Calculated properties

[r²SCAN] VFe3Ni12 (space group P4/mmm): enthalpy of formation = -0.14 eV per atom
[r²SCAN] ZnLa3Si3 (space group #44): enthalpy of formation = -0.76 eV per atom
[r²SCAN] Tc3Si (space group #123): enthalpy of formation = -0.26 eV per atom
[r²SCAN] Al7Ag5Dy (space group #44): enthalpy of formation = -0.19 eV per atom
[r²SCAN] WZnSrBaO6 (space group #216): enthalpy of formation = -2.70 eV per atom
[r²SCAN] FeBe35Se36 (space group #1): enthalpy of formation = -0.82 eV per atom
[r²SCAN] Ru2CaB2O (space group #139): enthalpy of formation = -0.95 eV per atom
[r²SCAN] SnZnMgO4 (space group #95): enthalpy of formation = -2.14 eV per atom
[r²SCAN+rVV10] WOF4 (tungsten oxide tetrafluoride) (space group #79): enthalpy of formation = -2.81 eV per atom [experimental value: WOF4 (C2/m): formation enthalpy -1500 kJ/mol (alkaline hydrolysis calorimetry)]
[r²SCAN] In4Rh2Tm5 (space group #55): enthalpy of formation = -0.81 eV per atom
[r²SCAN] Fe3ZrGe2 (space group #194): enthalpy of formation = -0.31 eV per atom
[r²SCANh] In7Sc24LaS48 (space group #146): enthalpy of formation = -1.89 eV per atom
[r²SCAN+U] Ti7Fe13O30 (space group #1): enthalpy of formation = -2.30 eV per atom
[r²SCAN] Tb2SiO5 (space group P21/c): enthalpy of formation = -3.66 eV per atom
[r²SCAN] Nb2Fe3Mn3Li4O16 (space group #1): enthalpy of formation = -2.23 eV per atom
[r²SCANh] Ag7Cd4SnGe4S16 (space group P1): enthalpy of formation = -0.43 eV per atom